DFT results

compound; symmetry; system; measured; method; remark; result
VSeTe; -; freestanding sheet, both in-plane lattice constants changed by -1%; -; DFT (PBEsol); -; largest atomic spin magnetic moment 0.982 μB
cubic rubidium lead trichloride; -; at a pressure of 2 GPa; -; DFT (PBE); -; harmonic mean of the directional hole effective masses 0.170 m0
MoSeTe; -; sheet, +1.5% biaxial strain in its plane; -; DFT (PBE); doubtful; DOS within ~0.2 eV of EF 0.206 states/eV per atom
CrTaC2; #166; -; -; DFT (PBE); -; magnetic moment per atom 0.4 μ_B/atom
hexagonal Na3Bi; P63/mmc; -; -; MACE-MPA-0 (machine-learned potential); without LO-TO splitting; highest Γ-point phonon frequency 176 1/cm
ordered Si0.5Ge0.5; #225; constrained to the SiSn lattice; -; DFT (PBE); -; "mean nearest-neighbour distance 2.829 Å; Ge-site bond length averaged over the 6 nearest neighbours 2.829 Å"
ordered MoSe1.5Te0.5; #156; -1.5% isotropic strain within the (0001) plane; -; MACE-MPA-0+D3(BJ) (machine-learned potential); -; "energy difference ΔE with respect to the unstrained lattice 4.964 meV per atom; average in-plane normal stress (+ tensile, − compressive) -2.574 GPa"
VTaTiSi6; #3; +1% strain applied along the [010] axis; -; DFT (r2SCAN); -; "DOS within ~0.2 eV of EF 0.287 states/eV per atom; energy difference ΔE with respect to the unstrained lattice 1.728 meV per atom; uniaxial stress (tension positive) 4.233 GPa"
KAlF4 (potassium aluminum tetrafluoride); #119; -; KAlF4 (P4/mbm): volume 13.05 Å³/atom (diffraction); DFT (PBEsol); -; V/N 15 Å³/atom
ordered Hf0.5Ti0.5TaO4; #35; -; -; PET-OMat-S (machine-learned potential); -; "Voigt–Reuss–Hill shear modulus 86.08 GPa; isotropic Young's modulus in the Voigt–Reuss–Hill (VRH) scheme 226.8 GPa"
litharge-type stannous oxide; -; -; -; r2SCAN+rVV10; without LO-TO splitting; highest Γ-point phonon frequency 481 1/cm
Ni5Hf; #216; +1.5% strain applied along the [110] axis; -; DFT (PBE); doubtful; "DOS spin polarization near EF -16.70 %; largest atomic spin magnetic moment 0.202 μB"
HfTiZr2O8; I-42m; -; -; DFT (r2SCAN); -; "lowest zone-center optical phonon frequency (negative if imaginary) 105.2 1/cm; orientationally averaged electronic relative permittivity εr,∞ 5.159; n∞ (orientational average) 2.271; birefringence (ne − no) -0.143"
tetragonal BaTiO3; P4mm; +1.5% biaxial strain in the (001) plane; unstrained BaTiO3 (P4mm): highest zone-centre phonon 515 cm⁻¹ (single crystal, Raman); PET-OMAD-S (machine-learned potential); without LO-TO splitting; highest Γ-point phonon frequency 495 1/cm
half-Heusler TiCoSb; F-43m; -2.4% uniaxial strain along [110]; -; DFT (LDA); -; computed smallest direct gap 1.758 eV
Zn4SSe2Te; Pm; -; -; PET-OMat-S+D3(BJ) (machine-learned potential); -; formation energy from the elements -0.6 eV atom⁻¹